Computed values

1. La3SbAs2 in Immm: r2SCAN+rVV10 11 component of the elastic stiffness tensor in Voigt notation 117 GPa, 12 component of the elastic stiffness tensor in Voigt notation 21.1 GPa, 13 component of the elastic stiffness tensor in Voigt notation 60.2 GPa, 22 component of the elastic stiffness tensor in Voigt notation 154 GPa, 23 component of the elastic stiffness tensor in Voigt notation 20.6 GPa, 33 component of the elastic stiffness tensor in Voigt notation 119 GPa
2. chalcopyrite AgGaSe2: r2SCAN+rVV10 11 component of the elastic stiffness tensor in Voigt notation 78.4 GPa, 12 component of the elastic stiffness tensor in Voigt notation 53.7 GPa, 13 component of the elastic stiffness tensor in Voigt notation 52.9 GPa, 33 component of the elastic stiffness tensor in Voigt notation 68.3 GPa, 44 component of the elastic stiffness tensor in Voigt notation 15.0 GPa, 66 component of the elastic stiffness tensor in Voigt notation 26.6 GPa [experiment: C11 80.1 GPa (inelastic neutron scattering), C12 51.6 GPa (inelastic neutron scattering), C13 52.6 GPa (inelastic neutron scattering), C33 70.7 GPa (inelastic neutron scattering), C44 21.2 GPa (inelastic neutron scattering), C66 24.7 GPa (inelastic neutron scattering)]